First-principles data

When La3Zn2Al (P4/mmm) is calculated with SCAN, the theoretical E_gap is 0.00 eV.
When ZrAgCu4 (F-43m) is calculated with DFT-LDA, the theoretical E_gap is 0.00 eV.
We ran HSE06 hybrid DFT on ordered Mg0.4Zn0.6Te (Imm2) and found that its theoretical E_gap is 2.53 eV.
When OsP4 (C2221) (on the lattice of FeP4) is calculated with DFT (PBEsol), the theoretical E_gap is 0.46 eV. Measurements on unstrained OsP4 (r, CdP4 type, P21/c) find a band gap of 0.4 eV (powder, 300 to 500 K, thermal gap, twice the resistivity activation energy, resistivity vs temperature).
When SrHfSi2O7 (Cmcm) is calculated with HSE06 hybrid DFT, the theoretical E_gap is 6.29 eV.
We ran HSE06 hybrid DFT on orthorhombic ZnGeN2 and found that its theoretical E_gap is 3.26 eV. Measurements on it find a band gap of 3.2 eV (powder, diffuse reflectance at room temperature).
We ran M06-SX on Ag4TeSe (P4mm) and found that its theoretical E_gap is 0.86 eV.
When CoAs2 (P21/c) (-1% uniaxial strain along [010]) is calculated with LC-ωPBE, the theoretical E_gap is 3.91 eV. When unstrained CoAs2 (P21/c) is measured, the band gap is 0.35 eV (thermal gap, approximate).
We ran HSE06 hybrid DFT on Ti4RhPd (P4/mmm) (-2% biaxial strain in the (001) plane) and found that its theoretical E_gap is 0.00 eV.
We ran HSE06 hybrid DFT on α′-Ag3In (Pm-3m) (-1% uniaxial strain along [111]) and found that its theoretical E_gap is 0.00 eV.
We ran DFT (PBEsol) on ScIn2N3 (P-3m1) (-1.5% biaxial strain in the (0001) plane) and found that its theoretical E_gap is 1.25 eV.
When SrMgCu2Ge2 (P-3m1) is calculated with PBEsol+SOC, the theoretical E_gap is 0.00 eV.